{"compound": "clinopyroxene NaTiSi2O6", "system": "neutral vacancy on the O sublattice", "method": "r²SCAN", "change in total supercell magnetisation on introducing a vacancy [Bohr magnetons]": 0.00}
{"compound": "rhombohedral molybdenum diboride", "method": "r2SCAN+rVV10", "atomic volume [A^3/atom]": 9, "observed": "MoB2 (P6/mmm): volume = 8.27 Å³/atom (diffraction)"}